Calculated properties

Ti₃Nb₂Ru₃ (space group Cmmm), +3% shear strain between [010] and [100] by DFT (r2SCAN) → ⟨dNN⟩ 2.649 Å, shortest Ru–neighbor distance in the first coordination shell 2.646 Å, d_max from Ru to its first coordination shell 2.746 Å
C₁₄H₁₂N₂O₄ (space group P-1), at 1.5 GPa by DFT (LDA) (remark: doubtful: it relaxed to a cell whose proportions differ from the given one's by over 8%) → atomic volume 7.8 Å³/atom; vs experiment: C14H12N2O4 (P-1) at ambient pressure: volume 9.58 Å³/atom (150 K, diffraction)
Ti₂MnAu₂CoAl₂ (space group P-4m2) by PET-OMat-S (machine-learned potential) → atomic volume 14.6 Å³/atom
ZrTi₂MoZn₂ (space group Cmmm) by MN15-L → computed band gap Eg 0.00 eV
IrCr2SbO8 (space group Cmmm) by hybrid DFT (HSE06) (remark: doubtful) → maximum spin magnetic moment on a single atom 2.797 μB
Ti3PtB4 (space group Pmmm) by DFT (r2SCAN) → crystal density 7.703 g/cm³, ⟨dNN⟩ 2.048 Å, lattice constant a 3.031 Å, lattice parameter b 3.316 Å, c lattice constant 8.190 Å, mean radius of the first coordination shell around the titanium site 2.379 Å
TiNiPt₂AlGa (space group Pmm2), Pmm2 order with 0% unlike pairs by DFT-PBEsol → atomic volume 14.0 Å³/atom
Sr₂SnBi₂ (space group Immm) by PET-OMAD-S (machine-learned potential) → atomic volume 33.6 Å³/atom
CrTlF₆ (space group R-3), on the lattice of MoTlF6 by DFT-PBEsol → net spin moment 0.12 μB/atom
GaAl₅As₄Sb₂ (space group P3m1), +5.4% shear strain between [0001] and [1-100] by HSEsol → computed band gap Eg 0.53 eV
Hf₆CrSn₂ (space group P-62m) by MACE-MPA-0 (machine-learned potential) → elastic stiffness constant C44 72.78 GPa, isotropic Poisson ratio (VRH) 0.292, polycrystalline longitudinal elastic wave velocity vl 3.749 km/s, polycrystalline transverse sound velocity 2.033 km/s, ΘD (elastic) 245.3 K
Hg₂PoTe (space group P4/mmm), +3% uniaxial strain along [110] by PET-MAD-S 1.6 (machine-learned potential) → strain energy per atom 2.956 meV atom⁻¹, uniaxial stress σ (positive in tension) 0.926 GPa
W2Si3Ge (space group Amm2), -2.4% uniaxial strain along [100] by BLYP → near-Fermi-level density of states (DOS, window half-width ≈ 0.2 eV) 0.115 states/eV per atom
Ta₄Rh₄As₃P (space group Pm) by HISS → computed band gap Eg 0.00 eV
CO₂ (space group Pnma), at 1 GPa by HSE06+D3 (remark: without LO-TO splitting) → highest phonon wavenumber at q = 0 (without LO–TO splitting) 2486 cm-1; vs experiment: CO2 (alpha-CO2 (cubic), Pa-3): highest zone-centre phonon 2344 cm⁻¹ (film, 65 K, infrared transmission spectroscopy)
Nb3SnC (space group Cmcm) by DFT-PBEsol → near-Fermi-level density of states (DOS, window half-width ≈ 0.2 eV) 0.637 states/eV per atom